First-principles data

HfNb2 [P-6m2] by vdW-DF3-opt1 => D(E) averaged from about 0.2 eV below to about 0.2 eV above E<sub>F</sub> 1.211 states/eV per atom, average electron speed at the Fermi level 3.274 10⁵ m/s
Ni4AuSn3 [P4/mmm], on the lattice of Ni4AuGa3 by rev-vdW-DF2 => D(E) averaged from about 0.2 eV below to about 0.2 eV above E<sub>F</sub> 0.380 states/eV per atom
KSr<sub>2</sub>Ca<sub>3</sub> [P4/mmm] by PBEsol => D(E) averaged from about 0.2 eV below to about 0.2 eV above E<sub>F</sub> 1.107 states/eV per atom, Hill shear modulus 6.20 GPa, Hill-averaged Young's modulus 15.83 GPa, elastic constant C<sub>11</sub> 26.32 GPa, elastic constant C<sub>12</sub> -0.39 GPa, elastic constant C<sub>13</sub> 9.26 GPa
Y<sub>2</sub>NBi [P4/nmm], under biaxial strain of -2% in the (110) plane by r²SCAN+SOC => D(E) averaged from about 0.2 eV below to about 0.2 eV above E<sub>F</sub> 0.074 states/eV per atom, strain energy E<sub>s</sub> 11.49 meV atom⁻¹, average in-plane stress (tensile positive) -4.126 GPa
TiPt<sub>2</sub>Se<sub>6</sub> [P-3m1], pressure: 6 GPa by LDA (VWN) => D(E) averaged from about 0.2 eV below to about 0.2 eV above E<sub>F</sub> 0.283 states/eV per atom
AlAgZn [P-6m2] by HSE06 => D(E) averaged from about 0.2 eV below to about 0.2 eV above E<sub>F</sub> 0.329 states/eV per atom
InGa3N3Sb [P3m1] by HSE06 => D(E) averaged from about 0.2 eV below to about 0.2 eV above E<sub>F</sub> 0.111 states/eV per atom
TaMoAs<sub>2</sub> [Imm2] by PBEsol => D(E) averaged from about 0.2 eV below to about 0.2 eV above E<sub>F</sub> 0.360 states/eV per atom, average electron speed at the Fermi level 4.731 10⁵ m/s, Hill shear modulus 102.9 GPa, Hill-averaged Young's modulus 263.1 GPa, polycrystalline Poisson's ratio ν (Hill average) 0.278, isotropic aggregate V<sub>P</sub> 5.577 km/s
LaMnSi [P4/nmm] by LDA => D(E) averaged from about 0.2 eV below to about 0.2 eV above E<sub>F</sub> 0.752 states/eV per atom, spin polarisation near the Fermi level -43.15 %, largest atomic spin magnetic moment 1.860 μ_B; vs observed: ordered moment = 3.27 μB (powder, for Mn, 1.4 K, neutron diffraction)
B<sub>2</sub>Al<sub>2</sub>P<sub>3</sub>Sb [R3m] by r²SCAN+rVV10 => D(E) averaged from about 0.2 eV below to about 0.2 eV above E<sub>F</sub> 0.214 states/eV per atom
Ge<sub>4</sub>C [R3m], +3% biaxial strain in (0001), no Poisson relaxation by LDA => D(E) averaged from about 0.2 eV below to about 0.2 eV above E<sub>F</sub> 0.099 states/eV per atom
BaPdSnSi<sub>2</sub> [I4mm], +4.5% [001]/[110] shear strain by OFR2 => D(E) averaged from about 0.2 eV below to about 0.2 eV above E<sub>F</sub> 0.357 states/eV per atom, strain energy E<sub>s</sub> 6.577 meV atom⁻¹, shearing stress 2.080 GPa
Pd<sub>4</sub>Ni [I4/mmm], uniaxial ε_[110] = +2%, ε<sub>⊥</sub> = 0 by r²SCAN-L => D(E) averaged from about 0.2 eV below to about 0.2 eV above E<sub>F</sub> 1.279 states/eV per atom, spin polarisation near the Fermi level -47.06 %, largest atomic spin magnetic moment 0.963 μ_B
LiB [P63/mmc] by LDA => D(E) averaged from about 0.2 eV below to about 0.2 eV above E<sub>F</sub> 0.157 states/eV per atom, average electron speed at the Fermi level 5.722 10⁵ m/s
WRu<sub>2</sub>Pd [P4/mmm] by MS2 => D(E) averaged from about 0.2 eV below to about 0.2 eV above E<sub>F</sub> 0.456 states/eV per atom, average electron speed at the Fermi level 5.575 10⁵ m/s
IrRu<sub>3</sub> [Pm-3m] by PBEsol => D(E) averaged from about 0.2 eV below to about 0.2 eV above E<sub>F</sub> 0.944 states/eV per atom, average electron speed at the Fermi level 6.260 10⁵ m/s, Drude plasma energy ħω_p averaged over directions 9.730 eV, orientation-averaged ρλ product 4.134 10⁻¹⁶ Ω m²
La3In2Ge [P-3m1] by r²SCAN+SOC => D(E) averaged from about 0.2 eV below to about 0.2 eV above E<sub>F</sub> 0.487 states/eV per atom
CaY<sub>2</sub>Pt<sub>3</sub> [P4/mmm], in the CaSc<sub>2</sub>Pt<sub>3</sub> lattice by WC => D(E) averaged from about 0.2 eV below to about 0.2 eV above E<sub>F</sub> 0.432 states/eV per atom
NaCu2 [Fd-3m] by HISS => D(E) averaged from about 0.2 eV below to about 0.2 eV above E<sub>F</sub> 0.236 states/eV per atom, Hill shear modulus 29.07 GPa, Hill-averaged Young's modulus 73.74 GPa, elastic constant C<sub>11</sub> 87.00 GPa, elastic constant C<sub>12</sub> 36.06 GPa, elastic constant C<sub>44</sub> 31.75 GPa
CaAuLiGe<sub>2</sub> [I-4m2] by HSE06 => D(E) averaged from about 0.2 eV below to about 0.2 eV above E<sub>F</sub> 0.267 states/eV per atom
TiW<sub>2</sub>Co [Imm2] by optB88-vdW => D(E) averaged from about 0.2 eV below to about 0.2 eV above E<sub>F</sub> 1.018 states/eV per atom, average electron speed at the Fermi level 2.777 10⁵ m/s, spin polarisation near the Fermi level -7.43 %, largest atomic spin magnetic moment 1.078 μ_B
SrPt<sub>4</sub>Ag [F-43m] by HSE06 => D(E) averaged from about 0.2 eV below to about 0.2 eV above E<sub>F</sub> 0.434 states/eV per atom
Au<sub>5</sub>ZnAl<sub>2</sub> [Cmmm] by LDA => D(E) averaged from about 0.2 eV below to about 0.2 eV above E<sub>F</sub> 0.205 states/eV per atom
TiTaAl<sub>2</sub> [P2/m] by BLYP => D(E) averaged from about 0.2 eV below to about 0.2 eV above E<sub>F</sub> 0.940 states/eV per atom, average electron speed at the Fermi level 2.669 10⁵ m/s
Pd<sub>2</sub>AuAl [P4/mmm] by HSE06 => D(E) averaged from about 0.2 eV below to about 0.2 eV above E<sub>F</sub> 0.247 states/eV per atom, average electron speed at the Fermi level 10.52 10⁵ m/s
Si2CGe [P63mc], -2.25% biaxial strain in the (0001) plane by rMGGAC => D(E) averaged from about 0.2 eV below to about 0.2 eV above E<sub>F</sub> 0.161 states/eV per atom
YZn3Cu2 [Cmmm] by PBEsol+SOC => D(E) averaged from about 0.2 eV below to about 0.2 eV above E<sub>F</sub> 0.487 states/eV per atom
AuInSn [Ima2] by vdW-DF-C09 => D(E) averaged from about 0.2 eV below to about 0.2 eV above E<sub>F</sub> 0.420 states/eV per atom
Mn<sub>2</sub>CoSn [F-43m], under biaxial strain of -1% in the (111) plane by AM05 => D(E) averaged from about 0.2 eV below to about 0.2 eV above E<sub>F</sub> 1.335 states/eV per atom, average electron speed at the Fermi level 2.108 10⁵ m/s
Pt<sub>2</sub>Al<sub>3</sub> [I4/mmm] by rSCAN => D(E) averaged from about 0.2 eV below to about 0.2 eV above E<sub>F</sub> 0.228 states/eV per atom
alpha-Sr2VO4 [I4/mmm], +2.4% biaxial strain in the (100) plane, other dimensions held by r²SCAN+D3(BJ)-ATM => D(E) averaged from about 0.2 eV below to about 0.2 eV above E<sub>F</sub> 0.298 states/eV per atom, spin polarisation near the Fermi level 98.87 %, largest atomic spin magnetic moment 0.867 μ_B, strain energy E<sub>s</sub> 15.13 meV atom⁻¹, average in-plane stress (tensile positive) 7.201 GPa
TaAs (tantalum monoarsenide) [Immm], in the TaSi lattice by PBEsol => D(E) averaged from about 0.2 eV below to about 0.2 eV above E<sub>F</sub> 0.601 states/eV per atom, average electron speed at the Fermi level 5.030 10⁵ m/s, Drude plasma energy ħω_p averaged over directions 5.342 eV, orientation-averaged ρλ product 9.765 10⁻¹⁶ Ω m²